tetragonal KMgAs (P4/nmm); r2SCAN (remark: without LO-TO splitting); highest zone-center phonon frequency 302 cm⁻¹
c-ZrO2; PBEsol (remark: without LO-TO splitting); highest zone-center phonon frequency 571 cm⁻¹ [experiment: ZrO2 (monoclinic, P21/c): highest zone-centre phonon 753 cm⁻¹ (powder, Raman spectroscopy)]
BaTiO3 (Amm2), +1.2% biaxial strain in the (100) plane; SevenNet-l3i5 (machine-learned potential) (remark: without LO-TO splitting); highest zone-center phonon frequency 572 cm⁻¹ [experiment: unstrained BaTiO3 (Amm2): highest zone-centre phonon 532 cm⁻¹ (Raman scattering)]
monoclinic GeSi7 (Cm), 1.5 GPa; PBEsol (remark: without LO-TO splitting); highest zone-center phonon frequency 509 cm⁻¹
tetragonal Ta3NbAl4 (I4/mmm); SevenNet-l3i5 (machine-learned potential) (remark: without LO-TO splitting); highest zone-center phonon frequency 321 cm⁻¹
tetragonal Rb2Ca2AsSb (P4mm); LDA (remark: without LO-TO splitting); highest zone-center phonon frequency 220 cm⁻¹
TaAg (Cmmm), on the lattice of WAg; PBE (remark: without LO-TO splitting); highest zone-center phonon frequency 174 cm⁻¹
orthorhombic Ti2SnO6 (C222); MACE-MPA-0 (machine-learned potential) (remark: without LO-TO splitting); highest zone-center phonon frequency 869 cm⁻¹
Ga2In3P3As2 (Imm2); PET-MAD-S 1.6 (machine-learned potential) (remark: without LO-TO splitting); highest zone-center phonon frequency 345 cm⁻¹
cubic MgAg2In (Fm-3m), at the lattice parameters of LiAg2In; CHGNet 0.3.0 (machine-learned potential) (remark: without LO-TO splitting); highest zone-center phonon frequency 196 cm⁻¹
trigonal Pb2MgS2Se (P-3m1), biaxial ε_∥ = +3%, (0001) plane; PBEsol (remark: without LO-TO splitting); highest zone-center phonon frequency 232 cm⁻¹
cubic Ta4Co7Ge6 (Im-3m); MACE-MPA-0 (machine-learned potential) (remark: without LO-TO splitting); highest zone-center phonon frequency 295 cm⁻¹
EuGe2-type CaSi2 (P-3m1), -0.75% biaxial strain in the (11-20) plane; LDA (remark: without LO-TO splitting); highest zone-center phonon frequency 446 cm⁻¹ [experiment: unstrained CaSi2 (layered Zintl phase, R-3m): highest zone-centre phonon 415 cm⁻¹ (powder, Raman spectroscopy)]
antiperovskite Ni3ZnN; PET-OMat-S (machine-learned potential) (remark: without LO-TO splitting); highest zone-center phonon frequency 590 cm⁻¹
trigonal Ge6Si5C (P3m1); SevenNet-0 (machine-learned potential) (remark: without LO-TO splitting); highest zone-center phonon frequency 533 cm⁻¹
tetragonal CaSe2 (I4/mmm), uniaxial strain ∥ [001]: +2%; rVV10 (remark: without LO-TO splitting); highest zone-center phonon frequency 234 cm⁻¹